Simulation summary

| formula | space group | measured | theory | bulk modulus K [GPa] |
|---|---|---|---|---|
| gallium vanadium carbide (GaVC2) | P63mc | - | PBEsol | 172 |
| cadmium zinc mercury sulfide (Cd9ZnHg2S12) | Cm | - | Stillinger-Weber (force field) | 63 |
| hafnium zirconium titanium nitride (Hf2ZrTi2N5) | C2/m | - | PET-OMAD-S (machine-learned potential) | 256 |
| In8AlGaSb10 | Cm | - | MACE-MPA-0+D3(BJ) (machine-learned potential) | 47 |
| Ta-Nb-Co compound Ta2NbCo9 | P-3m1 | - | PET-OMat-S (machine-learned potential) | 217 |
| Ga2Al5PAs6 | Cm | - | PET-OMAD-S (machine-learned potential) | 68 |
| Sn4SiC4Ge | I-4 | - | PET-OMat-S+D3(BJ) (machine-learned potential) | 113 |
| TiGeSi2N4O2 | P1 | - | MACE-MPA-0+D3(BJ) (machine-learned potential) | 56 |
| TaNbN2 | P321 | - | MACE-MPA-0 (machine-learned potential) | 355 |
| barium strontium silicide (Ba2SrSi6) | C2/m | - | MACE-MPA-0 (machine-learned potential) | 55 |
| Ba3Sr3P4O16 | C2/m | - | SevenNet-0+D3(BJ) (machine-learned potential) | 78 |
| Ca3CO | Pm-3m | - | LDA | 79 |
| Ta3NbC4 | C2/m | - | PET-MAD-S 1.6 (machine-learned potential) | 248 |
| Y3C2I | P-3m1 | - | MACE-MPA-0 (machine-learned potential) | 78 |
| HfZr3Si4S4 | I4mm | - | PET-OMat-S+D3(BJ) (machine-learned potential) | 132 |
| Ba4SrAl9 | R3m | - | PET-MAD-S 1.6 (machine-learned potential) | 39 |
| HfNbGe2O8 | P422 | - | MACE-MPA-0 (machine-learned potential) | 219 |
| Fe-Pt-Ni compound Fe5PtNi4 | P2/m | - | EAM (force field) | 149 |
| AgPt | P4/mmm | - | EAM (force field) | 192 |
| titanium molybdenum nitride (TiMoN) | I41md | - | MACE-MPA-0 (machine-learned potential) | 235 |
| cubic SrTiO3 | Pm-3m | bulk modulus 177 GPa (cubic perovskite, 298 K) | PET-OMat-S+D3(BJ) (machine-learned potential) | 175 |
| Pd2GeSi | Pmn21 | - | SevenNet-0 (machine-learned potential) | 130 |
| gallium scandium aluminum nitride (Ga3ScAl2N6) | P31m | - | PBE | 172 |
| cubic CaTiO3 | Pm-3m | CaTiO3 (Pnma): bulk modulus 171 GPa (high-pressure diffraction) | rigid-ion Morse (force field) | 178 |